1. AlGa$_2$N$_3$ [Imm2]: PBEsol volume 11 Å³ per atom
2. CdMnTe$_2$ [Pmm2]: HISS (remark: not the ground state) volume 34 Å³ per atom
3. Ru3IrNi2 [P3m1]: AM05 volume 13 Å³ per atom
4. In5GaAs3Bi3 [P3m1]: r²SCAN volume 32 Å³ per atom
5. LaY$_4$Ta$_2$O$_{12}$ [Cm]: HSE06 volume 14 Å³ per atom
6. Au$_4$BP [P4/mmm]: PBEsol volume 16 Å³ per atom
7. Zr$_3$S$_4$Se$_2$ [C2/m]: rev-vdW-DF2 volume 24 Å³ per atom
8. zinc-blende HgSe [F-43m], under biaxial strain of +2% in the (110) plane: PET-OMat-S (machine-learned potential) volume 32 Å³ per atom [lab value: unstrained HgSe (F-43m): volume = 27.98 Å³/atom (diffraction)]
9. CdCN$_2$ [R-3m]: PET-OMAD-S (machine-learned potential) volume 13 Å³ per atom [lab value: volume = 13.10 Å³/atom (diffraction)]
10. CoSn [P2$_1$/m]: r2SCAN+rVV10 volume 16 Å³ per atom
11. CeNiGe$_3$ [Fmm2]: MACE-MPA-0 (machine-learned potential) volume 18 Å³ per atom
12. beta-GaSe [P63/mmc], at 2 GPa: r2SCAN+D4 volume 23 Å³ per atom [lab value: GaSe (P63/mmc) at ambient pressure: volume = 24.24 Å³/atom (diffraction)]
13. chalcopyrite MgGeSb$_2$, under 1.5 GPa pressure: MACE-MPA-0 (machine-learned potential) volume 31 Å³ per atom
14. Sr2MnO4 [I4/mmm], +2.4% biaxial strain in the (100) plane: SevenNet-l3i5 (machine-learned potential) (remark: not the ground state) volume 14 Å³ per atom [lab value: unstrained Sr2MnO4 (I4/mmm): volume = 12.80 Å³/atom (diffraction)]
15. CsSnFBr$_2$ [P2$_1$/m], under 1.5 GPa pressure: HSE06 volume 30 Å³ per atom
16. FePtAl2 [P4/mmm]: EAM (force field) volume 14 Å³ per atom
17. W2Mo3 [I4/mmm]: EAM (force field) volume 16 Å³ per atom
18. LaAg$_2$InO$_4$ [P-3m1]: LDA volume 17 Å³ per atom
19. In$_3$Ga$_2$Tl$_2$P$_7$ [R3m]: PET-OMat-S (machine-learned potential) volume 25 Å³ per atom
20. Al$_2$B$_2$NAs$_3$ [Cm]: HSE06 volume 16 Å³ per atom
21. La$_6$Al$_3$Zn$_2$Cd [Cmmm]: PET-MAD-S 1.6 (machine-learned potential) volume 28 Å³ per atom
22. Pb5S3Se2 [R-3m]: LDA volume 26 Å³ per atom
23. Ge2As2Te5 [P-3m1], -2.4% biaxial strain in the (10-10) plane: r2SCAN+rVV10 volume 27 Å³ per atom
24. ScSeH [P-6m2]: PET-OMat-S (machine-learned potential) volume 14 Å³ per atom
25. AgRhSe$_2$ [R-3m]: r²SCAN volume 19 Å³ per atom
26. Rb$_2$HfCl$_6$ [R-3]: BLYP volume 34 Å³ per atom
27. Nb$_5$Cr [Cmmm]: r2SCAN+rVV10 volume 17 Å³ per atom
28. Mg$_2$NiAu$_4$ [I4/mmm]: r2SCAN+rVV10 volume 17 Å³ per atom
29. ordered NaCl$_{0.75}$Br$_{0.25}$ [Pm-3m]: vdW-DF-cx volume 24 Å³ per atom
30. YMo$_5$ [P4/mmm]: r²SCAN volume 17 Å³ per atom
31. Cs$_2$Mg$_2$AsSb [P4mm]: r²SCAN volume 34 Å³ per atom
32. Mg3ZnTe4 [P-43m]: r²SCAN volume 32 Å³ per atom